Computed values

Compound & Symmetry & System & experimental value & Theory & Remark & Result \\
\hline
VRuCoNi & Pmmm & - & - & AM05 & - & calculated bandgap energy 0.00 eV \\
titanium molybdenum rhenium sulfide (TiMoReS$_6$) & No. 156 & under 2 GPa & - & r2SCAN+rVV10 & - & magnetic moment per atom 0.08 μ_B/atom \\
hafnium tantalum niobium oxide (Hf$_9$Ta$_2$NbO$_3$) & No. 164 & - & - & PBEsol+DMFT & - & largest paramagnetic-state d-shell local moment at long times 0.120 Bohr magnetons; maximum short-time (τ = 0) d-shell moment 1.748 Bohr magnetons; quasiparticle mass enhancement 1.018 \\
CsCl-type PtTi & - & under 16 GPa & PtTi (Pm-3m) at ambient pressure: volume 16.26 Å³/atom (diffraction) & r2SCAN & - & volume per atom 14.8 A^3/atom \\
Ge$_6$Se$_5$Te & No. 12 & +0.5% uniaxial deformation along [010] & - & BEEF-vdW & - & calculated bandgap energy 0.28 eV \\
MnRh2Pt6 & C2/m & - & - & PBEsol & not the ground state & magnetic moment per atom 0.40 μ_B/atom \\
SrPtP6 & C2/m & - & - & r2SCAN & - & volume per atom 21.8 A^3/atom \\
copper gallium telluride (Cu$_3$GaTe$_4$) & No. 121 & - & - & r2SCAN & - & ΔE$_f$ -0.22 eV per atom \\